Simulation summary

formula; space group; case; method; volume [Å³ per atom]; experiment
Ge2Pb7Sn3; P3m1; -; PET-OMat-S (machine-learned potential); 38.4; -
CrMg2N3; C2/c; -; SevenNet-l3i5 (machine-learned potential); 11.2; -
CaF5Ti; C2/c; -; r²SCAN+D3(BJ); 14.8; volume 14.94 Å³/atom (293 K, diffraction)
B-Ta2O5; C2/c; -2% biaxial strain in the (100) plane; PBEsol; 11.6; unstrained Ta2O5 (Pmmm): volume 12.73 Å³/atom (diffraction)
Hf2O8TiZr; C2/m; +1.5% (001) biaxial strain; r²SCAN; 12.1; -
C20H20F6O4PS12; P-1; +0.75% uniaxial strain parallel to [010]; r²SCAN+D4; 11.8; unstrained C20H20F6O4PS12 (P-1): volume 12.20 Å³/atom (293 K, diffraction)
CaLaIr4As4; P4/mmm; +3% biaxial strain in the (001) plane; r²SCAN; 19.8; -
Ga2O8SbTa; Cmmm; pressurized to 3 GPa; r²SCAN; 10.7; -